Task: estimate the DFT (PBEsol) result for the Al3P2As (100) surface (#119) (5.9-Å-thick slab).
Answer: theoretical lowest direct band-gap energy E_dir 0.514 eV

Task: estimate the DFT-LDA result for the CaPd2As2 (100) surface (#139) (6.4-Å-thick slab) (remark: doubtful).
Answer: DOS near EF (about ±0.2 eV) 0.411 states/eV per atom

Q: What does PET-OMat-S (machine-learned potential) give for NbMoN2 (#187) (remark: without LO-TO splitting)?
A: The highest phonon wavenumber at q = 0 (without LO–TO splitting) is 565 1/cm.

Q: What does DFT (PBE) give for Ge substituting for Ga (6-fold site) in Ga3Te4 (I41/amd) (1 in 12)?
A: The DOS near EF (about ±0.4 eV) is 0.320 states/eV per atom.

Q: What does DFT (PBE) give for Sc2AlGaO6 (#146) (remark: doubtful: it includes the strain energy of another functional's geometry)?
A: The excess enthalpy over a mechanical mixture of R32 ScAlO3 and R32 ScGaO3 is -3.312 meV per atom.

Task: estimate the MS2 result for the Ga2NP (11-20) surface (#160) (5.3-Å-thick slab) (remark: doubtful: it includes the strain energy of another functional's geometry).
Answer: surface formation energy 0.8 J m-2

Task: estimate the DFT-LDA result for the ordered Sc0.5In0.5N (110) surface (#123) (11.4-Å-thick slab) (remark: doubtful: it includes the strain energy of another functional's geometry).
Answer: surface formation energy 1.2 J m-2

Task: estimate the SevenNet-l3i5 (machine-learned potential) result for Y2VPO8 (#119).
Answer: Voigt–Reuss–Hill shear modulus 48.48 GPa, VRH-averaged elastic modulus E 129.1 GPa, Γ-point frequency of the computational cell's topmost phonon branch 986.1 1/cm, Hill-averaged Poisson ratio 0.332, speed of sound (longitudinal, polycrystalline) 6.864 km/s and isotropic aggregate VS 3.446 km/s

Task: estimate the PET-OMat-S (machine-learned potential) result for ZnIn3Se3S (#221).
Answer: volume 24 Å³ per atom

Q: What does DFT-LDA give for the ordered Hf0.5Ti0.5C (10-10) surface (#166) (5.5-Å-thick slab)?
A: The DOS near EF (about ±0.2 eV) is 0.648 states/eV per atom.

Q: What does DFT (PBE) give for ordered Sn0.5Ge0.5O2 (#109)?
A: The ΔHf is -1.6 eV atom⁻¹.

Task: estimate the DFT (PBE) result for a tin dopant on an aluminum site (Sn_Al) (site 1 of 2) in Al4Hf3C6 (#166) (6.25% Sn-doped).
Answer: a 3.329 Å, cell length c 49.35 Å, average distance from the dopant site to its 4 nearest neighbors 2.185 Å and volumetric strain based on volume per atom 1.101 %

Q: What does PET-OMAD-S (machine-learned potential) give for TiWAl3Sn (#43)?
A: The Voigt–Reuss–Hill shear modulus is 47.19 GPa, the VRH-averaged elastic modulus E is 120.6 GPa, the Γ-point frequency of the computational cell's topmost phonon branch is 395.9 1/cm, the Hill-averaged Poisson ratio is 0.278, the speed of sound (longitudinal, polycrystalline) is 4.979 km/s and the isotropic aggregate VS is 2.760 km/s.

Task: estimate the DFT (PBE) result for the AuCu3-type ScPd3 (111) surface (9.1-Å-thick slab).
Answer: work function Φ 4.4 eV

Q: What does DFT-LDA give for a sheet of GeCrTe3 (#148) (2L) (remark: doubtful: the gap is so narrow that the bands may be inverted)?
A: The effective mass of electrons is 0.74 m0.

Task: estimate the optB88-vdW result for the rock-salt ZrN (001) surface (15.9-Å-thick slab).
Answer: theoretical Eg 0.0 eV
As measured, bulk ZrN (Fm-3m) has a band gap of 0 eV (a metal, no gap).